First-principles data

When vacancy-ordered double perovskite rubidium hexabromostannate (biaxially strained by +1% in the (110) plane) is calculated with DFT (PBE) (remark: doubtful), the reciprocal of the direction-averaged inverse hole effective mass is 1.353 m₀. We ran DFT-LDA on AgCu2Sn [#6] (ε_[010] = +1.6%, uniaxial) and found that its V/N is 14.9 Å^3/atom. When Hg3S2Se [P3m1] (at 6 GPa) is calculated with DFT-LDA (remark: without LO-TO splitting), the top zone-centre optical mode is 315 cm-1. When MgZnO2 [P1] (Cm order with 58% unlike pairs) is calculated with r2SCAN+D4 (remark: doubtful: it includes the strain energy of another functional's geometry), the energy difference ΔE with respect to the Pmn21 ordered configuration is -10.44 meV atom⁻¹. When vanadium (V) [#229] (biaxially strained by +1% in the (110) plane) is calculated with PET-MAD-S 1.6 (machine-learned potential), the V/N is 13.5 Å^3/atom. As measured, unstrained V (Im-3m) has a volume of 13.85 Å³/atom (diffraction). We ran DFT (PBE) on Li4SnS3O [#36] and found that its V/N is 17.6 Å^3/atom. When Tl6TeO6 [R-3] is calculated with mBJ, the conduction-band effective mass is 0.57 m₀. When Cu5Co4Ni [P4/mmm] is calculated with DFT (PBE), the total magnetic moment per atom is 0.63 Bohr magnetons per atom. When Fe [Fm-3m] is calculated with DFT (PBE) (remark: doubtful), the compression modulus is 284 GPa. When Fe (Im-3m) is measured, the bulk modulus is 160 GPa (approximate value). When NbCo2Mo [#99] (in the NbW2Mo lattice) is calculated with DFT (PBEsol), the density of states N(E) averaged over approximately E_F ± 0.2 eV is 1.146 states/eV per atom, the mean magnitude of the group velocity on the Fermi surface is 2.292 10⁵ m/s, the spin polarization P close to the Fermi level is -18.78 %, the largest local spin magnetic moment μ_spin is 0.784 μ_B, the direction-averaged ω_p is 3.745 eV and the unscreened plasma energy in the basal plane is 4.011 eV. When potassium hexachlorotungstate(IV) (K2WCl6) [#225] (biaxially strained by +0.5% in the (001) plane) is calculated with rev-vdW-DF2, the density of states N(E) averaged over approximately E_F ± 0.2 eV is 1.125 states/eV per atom. We ran r2SCAN meta-GGA on a 2D slab of GeSb2Se4 (remark: doubtful) and found that its E_vac − E_VBM is 4.94 eV. We ran DFT (PBEsol) on Mo4S5Se3 [P3m1] and found that its computed bandgap energy is 0.27 eV. When Ir3Al [#164] is calculated with DFT-LDA, the density of states N(E) averaged over approximately E_F ± 0.4 eV is 0.747 states/eV per atom. We ran DFT (PBE) on Ba3TiO5 [#140] (biaxially strained by -1% in the (110) plane) and found that its unit-cell parameter a is 7.422 Å, its unit-cell parameter c is 11.86 Å, its density is 5.490 g/cm³, its nearest-neighbor distance averaged over all atoms is 2.234 Å, its d_min(O–first shell) is 1.822 Å and its longest O–X distance (X = first-shell neighbor) is 2.965 Å. We ran r2SCAN meta-GGA on Ti2NBr [#187] and found that its computed bandgap energy is 0.00 eV.